{"formula": "Sr2Au", "sg": "I4/mcm", "xc": "r²SCAN", "a-axis lattice constant [angstrom]": 7.648, "c [angstrom]": 7.362}
{"formula": "Y2PtSi3", "sg": "P6/mmm", "case": "Zr substituting for Y (next to 12 Si), 1 in 8", "xc": "r²SCAN", "a-axis lattice constant [angstrom]": 8.076, "c [angstrom]": 4.068, "doped-site bond distance d_avg, averaged over the 12 nearest neighbours [angstrom]": 3.061, "relative change in volume per atom [%]": -1.740}
{"formula": "cubic Co23B6", "sg": "Fm-3m, cubic", "xc": "r²SCAN", "a-axis lattice constant [angstrom]": 10.36, "experimental value": "a = 10.462 Å (diffraction)"}
{"formula": "AuIn2", "sg": "Fm-3m", "case": "Ru substituting for In, 6.25% Ru", "xc": "r²SCAN", "a-axis lattice constant [angstrom]": 6.513, "doped-site bond distance d_avg, averaged over the 4 nearest neighbours [angstrom]": 2.823, "relative change in volume per atom [%]": -2.354}